First-principles data

Task: estimate the DFT (PBE) result for trigonal Zn5CdO6 in P3m1, No. 156 (under biaxial strain of -1.5% in the (0001) plane).
Answer: cell length a 3.281 Å, lattice constant c 16.58 Å, calculated density 5.750 g/cm3, mean nearest-neighbor separation 2.005 Å, shortest Zn–X distance (X in the first shell) 1.969 Å and d_max from Zn to its first coordination shell 2.010 Å

Q: What does vdW-DF-cx give for monoclinic ordered CdTe0.5Se0.5 in Cm, No. 8 (+3% uniaxial deformation along [010])?
A: The average electron effective mass is 0.06 mₑ.

Q: What does DFT (PBE) give for monoclinic VTi2WO8 in C2/m, No. 12 (under biaxial strain of +0.5% in the (010) plane)?
A: The density of states N(E) averaged over approximately E_F ± 0.4 eV is 0.465 states/eV per atom, the spin polarisation near the Fermi level is 50.92 %, the largest single-site spin moment (m_max) is 1.769 μ_B, the E_strain is 0.517 meV per atom and the average in-plane normal stress (+ tensile, − compressive) is 1.801 GPa.

Measurements on TiO2 (I41/amd) find a volume of 11.36 Å³/atom (diffraction).
Q: What does DFT (PBEsol) give for anatase TiO2 in I41/amd, No. 141 (C2/c starting geometry)?
A: The atomic volume is 11.3 Å³ per atom.

Task: estimate the DFT (PBEsol) result for Au2Na in Fd-3m (on the lattice of Au2Bi).
Answer: Poisson's ratio ν_H in the Hill approximation 0.330, speed of sound (longitudinal, polycrystalline) 2.955 km s⁻¹, polycrystalline shear wave velocity 1.487 km s⁻¹ and Debye temperature derived from elastic moduli 180.3 K

Q: What does PBE+D3(BJ) give for orthorhombic SiPBr in Ima2, No. 46 (remark: doubtful)?
A: The hole effective mass (harmonic mean over directions) is 0.979 mₑ.

Task: estimate the DFT-LDA result for ZrTiGe2 in Amm2.
Answer: cell length a 7.434 Å, lattice parameter b 3.779 Å, lattice constant c 4.740 Å, calculated density 7.093 g/cm3, mean nearest-neighbor separation 2.620 Å and shortest Zr–X distance (X in the first shell) 2.730 Å

In the lab, unstrained CuGaS2 (chalcopyrite, I-42d) shows a highest zone-centre phonon of 372 cm⁻¹ (Raman spectroscopy).
Q: What does PBE+D3(BJ) give for CuGaS2 in P4/mmm (-2.4% uniaxial strain along [001], other dimensions held) (remark: without LO-TO splitting)?
A: The ω_max(Γ) is 375 cm⁻¹.

Task: estimate the r2SCAN meta-GGA result for monoclinic Ni2PtPdSi4 in Pm, No. 6.
Answer: cell length a 5.375 Å, lattice parameter b 3.442 Å, lattice constant c 5.845 Å, calculated density 8.158 g/cm3, mean nearest-neighbor separation 2.343 Å and angle β between the conventional lattice vectors a and c 90.05 °

When unstrained MgF2 (rutile, P42/mnm) is measured, the highest zone-centre phonon is 511.2 cm⁻¹ (single crystal, 300 K, Raman spectroscopy).
Q: What does DFT (PBEsol) give for sellaite (MgF2) (under biaxial strain of -1% in the (001) plane) (remark: without LO-TO splitting)?
A: The ω_max(Γ) is 520 cm⁻¹.

Task: estimate the r2SCAN meta-GGA result for trigonal AlW2Ti2C3 in P3m1, No. 156 (under biaxial strain of +1.5% in the (0001) plane, other dimensions fixed).
Answer: mean nearest-neighbor separation 2.230 Å, shortest Al–X distance (X in the first shell) 2.798 Å and d_max from Al to its first coordination shell 3.093 Å

Task: estimate the DFT (PBE) result for hexagonal MoZrSi in P-62m, No. 189 (lattice fixed to that of ZrRuSi).
Answer: density of states N(E) averaged over approximately E_F ± 0.2 eV 1.000 states/eV per atom

Q: What does PBE+D3(BJ) give for hexagonal ReSSe in P-6m2, No. 187?
A: The density of states N(E) averaged over approximately E_F ± 0.2 eV is 0.833 states/eV per atom.

Task: estimate the r2SCAN+D3(BJ) result for monoclinic Sn2ZrS6 in C2/m, No. 12 (under biaxial strain of -1.5% in the (001) plane) (remark: doubtful).
Answer: hole effective mass (harmonic mean over directions) 1.144 mₑ

Task: estimate the DFT (PBE) result for rhombohedral Ba2SbTaO6 in R-3, No. 148.
Answer: average electron effective mass 0.48 mₑ

Q: What does SevenNet-l3i5 (machine-learned potential) give for orthorhombic TiSnPb2O6 in Pmm2, No. 25 (lattice fixed to that of Ba2SnTiO6)?
A: The lowest optical phonon frequency at Γ (imaginary shown as negative) is -147.9 cm⁻¹.

Task: estimate the PET-OMat-S (machine-learned potential) result for orthorhombic CdAg3 in Pnnm, No. 58.
Answer: atomic volume 18.6 Å³ per atom

In experiments on GaS (hexagonal, P63/mmc) at ambient pressure, the density is 3.75 g/cm³.
Task: estimate the r2SCAN meta-GGA result for tetragonal GaS in I4/mcm, No. 140 (P = 2 GPa).
Answer: cell length a 7.364 Å, lattice constant c 5.943 Å, calculated density 4.196 g/cm3, mean nearest-neighbor separation 2.457 Å and avg. 1NN shell distance (Ga site) 3.043 Å

Task: estimate the revPBE result for tetragonal AlPO4 in I-4, No. 82 (+2.4% uniaxial deformation along [110]).
Answer: average electron effective mass 0.58 mₑ

Task: estimate the PBE+U result for SiZrO4 in Cmmm.
Answer: computed minimum direct band gap 1.307 eV

Q: What does AM05 give for hexagonal GaLiGe in P63mc, No. 186 (under biaxial strain of -1% in the (0001) plane)?
A: The E_strain is 1.655 meV per atom and the average in-plane normal stress (+ tensile, − compressive) is -1.665 GPa.

Q: What does MACE-MPA-0 (machine-learned potential) give for Pb2HfSnO6 in P4mm (remark: without LO-TO splitting)?
A: The ω_max(Γ) is 710 cm⁻¹.

Q: What does DFT (PBEsol) give for orthorhombic NbV2TiO8 in Cmm2, No. 35?
A: The atomic volume is 10.4 Å³ per atom.

Task: estimate the DFT (PBEsol) result for CaMgFeH6 in F-43m.
Answer: formation energy from the elements -0.48 eV per atom

Task: estimate the rev-vdW-DF2 result for cubic Pd3Ta in Pm-3m, No. 221.
Answer: computed bandgap 0.00 eV

Q: What does DFT (PBEsol) give for rhombohedral AlInO3 in R3c, No. 161?
A: The cell length a is 5.153 Å, the lattice constant c is 13.37 Å, the calculated density is 6.148 g/cm3, the mean nearest-neighbor separation is 1.938 Å, the shortest O–X distance (X in the first shell) is 1.898 Å and the d_max from O to its first coordination shell is 2.278 Å.

Task: estimate the PBE+D3(BJ) result for rhombohedral WSTe in R3m, No. 160 (under biaxial strain of +1% in the (0001) plane).
Answer: strain perpendicular to the (0001) plane -0.590 %

Q: What does DFT-LDA give for orthorhombic ordered Mg0.5Zn0.5F2 in Cmmm, No. 65 (+0.8% uniaxial deformation along [010])?
A: The cell length a is 6.476 Å, the lattice parameter b is 6.558 Å, the lattice constant c is 3.038 Å, the calculated density is 4.265 g/cm3, the mean nearest-neighbor separation is 1.971 Å and the shortest Mg–X distance (X in the first shell) is 1.966 Å.

Q: What does DFT (PBE) give for orthorhombic Al4NbTi in Amm2, No. 38?
A: The density of states N(E) averaged over approximately E_F ± 0.2 eV is 0.636 states/eV per atom.

In the lab, GaTe0.5Se0.5 (alloy, monoclinic, C2/m) shows a band gap of 1.8 eV (nanostructure, photoluminescence).
Q: What does HSE06@PBE give for Ga2TeSe in P-6m2?
A: The computed bandgap is 0.68 eV.

Q: What does DFT (PBEsol) give for Y6ScInN8 in R-3m (-1% biaxial strain in the (10-10) plane)?
A: The computed minimum direct band gap is 0.724 eV.

Task: estimate the RPBE result for IrAgCu in P3m1.
Answer: density of states N(E) averaged over approximately E_F ± 0.2 eV 0.731 states/eV per atom